Computed values

Within PET-MAD-S 1.6 (machine-learned potential), a (010)-oriented marcasite-type RuSb2 surface (10.0 Å film) is found to have a specific surface energy of 1.25 J/m^2. Within DFT-PBEsol, the (111) surface of Au (Fm-3m) (4.7 Å film) is found to have a workfunction of 5.56 eV. Measurements on it find a work function of 5.31 eV ((111) face). a (100)-oriented orthorhombic ordered Mg0.5Zn0.5O surface (Pmn2_1) (4.9 Å film) was studied in HSE06@PBE, where its IP equals 7.12 eV. A neutral Cl vacancy in RbNiCl3 (P63/mmc) (30-atom cell, from the pure elements) was studied in DFT-PBEsol (remark: doubtful: it includes the strain energy of another functional's geometry), where its formation enthalpy equals 2.31 eV. Within DFT-PBE, a (100) film of CaCO (about 9 Å thick, with Ge for the outermost C) is found to have a calculated VBM–CBM gap of 0.00 eV. Within DFT-r2SCAN, As_{Sb}⁰ in trigonal Ga3Al3As5Sb (P3m1) (48-atom cell) is found to have an average outward displacement of the defect's nearest neighbors of -0.120 Å and a maximum atomic displacement in the host lattice of 0.142 Å. Within DFT-r2SCAN, orthorhombic Ti (Cmcm) is found to have a DOS within ~0.4 eV of EF of 1.022 states/eV per atom. A (100) slab of ZrO2 (about 10 Å thick) was studied in DFT-PBEsol, where its lattice parameter a equals 3.578 Å, its unit-cell parameter b equals 3.578 Å, its avg. NN distance rNN equals 2.027 Å and its vertical distance between the top and bottom atoms equals 9.784 Å. Within DFT-PBE, a (001)-oriented B1 ScN surface (15.8 Å film) is found to have a specific surface energy of 1.18 J/m^2. O_{i}⁰ in trigonal PtSeS (P3m1) (36-atom cell) was studied in r2SCAN+D3(BJ), where its maximum atomic displacement in the host lattice equals 0.295 Å. Bi_{Te} (6-fold site) in a sheet of Sb2Te3 (under -0.5% of biaxial strain in its plane, 4.76% Bi) was studied in PW91, where its workfunction equals 4.49 eV. Within DFT-PBE, N_{i}⁰ in trigonal Sc2InN3 (P-3m1) (under +3% of biaxial strain in the (0001) plane ({111} on the underlying cubic axes), 24-atom cell) is found to have a net μ_spin per cell of 1 Bohr magnetons and a maximum spin magnetic moment on a single atom of 0.258 Bohr magnetons. Ga3NPAs (P3m1) was studied in vdW-DF-cx, where its DOS within ~0.4 eV of EF equals 0.082 states/eV per atom. a (010)-oriented orthorhombic HfSnO4 surface (Cmmm) (6.8 Å film) was studied in DFT (LDA), where its electron affinity equals 5.30 eV. The (001) surface of Mo (Im-3m) (7.8 Å film) was studied in WC, where its workfunction equals 3.98 eV. In the lab, the (001) surface of Mo (Im-3m) shows a work function of 4.5 eV (single crystal, (001) face, thermionic emission). Within PW91, a (110)-oriented full-Heusler MnRh2Ge surface (6.4 Å film) is found to have a workfunction of 4.42 eV. Within DFT (LDA), a 2D sheet of rhombohedral Li2ReCl6 (R-3) (1 layer) is found to have an IP of 6.45 eV. Within SevenNet-l3i5 (machine-learned potential), Fe6Co3PdNi2 (Cmmm) is found to have a modulus of rigidity (Hill average) of 67.69 GPa, an aggregate Young's modulus Y (VRH) of 182.9 GPa and a Voigt-Reuss-Hill Poisson ratio ν_VRH of 0.351. a (11-20)-oriented rhombohedral CaGeSi surface (R3m) (11.8 Å film) was studied in DFT-PBE, where its avg. NN distance rNN equals 2.626 Å, its geometric slab thickness excluding atomic radii equals 10.18 Å and its min. internuclear distance equals 2.392 Å. Within DFT-r2SCAN, orthorhombic ordered Hf0.5Ti0.5NbGe4 (C222) (remark: doubtful: it includes the strain energy of another functional's geometry) is found to have a heat of formation of -0.37 eV/atom. Te_{Se} in a sheet of ordered InSe0.5S0.5 (1 in 9) was studied in DFT-PBEsol (remark: doubtful), where its electron affinity equals 4.39 eV. Within WC, cubic Co2FeSi (Fm-3m) is found to have a net magnetic moment μ of 1.31 μB/atom. Measurements on it find a saturation moment per atom of 1.45 μB (polycrystal, 4.2 K, SQUID magnetometry). ZrTiN2 (R-3m) was studied in DFT-PBEsol, where its lattice parameter a equals 3.108 Å, its lattice constant c equals 15.16 Å, its ρ equals 6.563 g/cm³, its avg. NN distance rNN equals 2.171 Å and its min. internuclear distance equals 2.145 Å. SnSi3CGe3 (Cm) was studied in PET-OMAD-S (machine-learned potential), where its wavenumber of the lowest-lying optical phonon at the Brillouin zone centre (negative if imaginary) equals 81.75 cm-1. a (0001)-oriented corundum-type Ga2O3 surface (4.5 Å film) was studied in PBE0@PBE, where its calculated direct band gap equals 4.681 eV. As measured, bulk Ga2O3 (α (corundum), R-3c) has a smallest direct gap of 5.3 eV. Within DFT-r2SCAN, Pt3NiSi4 (Cm) is found to have a calculated VBM–CBM gap of 0.00 eV. rhombohedral ZnGeSn2O6 (R3) was studied in DFT-r2SCAN (remark: doubtful: it includes the strain energy of another functional's geometry), where its heat of formation equals -1.56 eV/atom. P substituting for N (site 3 of 4) in WMo7N8 (Pmm2) (12.5% P) was studied in DFT-r2SCAN, where its DOS within ~0.4 eV of EF equals 0.413 states/eV per atom. Within r2SCAN+D3(BJ), monoclinic Zr3S2Se2Te2 (C2) is found to have an atomic volume of 27.2 Å³/atom. A (010) film of WMoSi4 (about 8 Å thick ({001} on the underlying tetragonal axes), with As for the outermost Si) was studied in SCAN (remark: doubtful), where its workfunction equals 4.88 eV. A neutral As interstitial in In5As4Sb (I-4) (30-atom cell, from the pure elements) was studied in PET-OMAD-S+D3(BJ) (machine-learned potential), where its formation enthalpy equals 2.15 eV. Al_{Sb}⁰ (site 1 of 3) in trigonal Al6PAs2Sb3 (P3m1) (48-atom cell) was studied in DFT (LDA), where its calculated gap between the highest occupied and lowest unoccupied levels equals 0.000 eV.